A15 V3Ir: calculated and measured properties

Superconducting temperature: calculated: Eliashberg theory (on r2SCAN's linear response, with PBEsol's spin-orbit correction), by isotropic Eliashberg theory 0 K; r2SCAN 0 K; PBEsol + spin-orbit coupling 0 K | lab: 1.7 K (A15); 1.39 K (A15); 1.71 K (A15)
Debye temperature: calculated: PBE 474 K; HSE06 527 K; HSEsol 537 K; PBEsol 488.1 K; rVV10 467 K; HSE06+D3 551 K; PBE0 542 K; optB86b-vdW 477 K; r2SCAN 493 K; r2SCAN0 546 K; revTPSS 495 K; LDA 487 K; RPBE 469 K; PET-OMAD-S (machine-learned potential) 450.1 K | lab: 460 K (calorimetric, specific heat); 445 K (A15)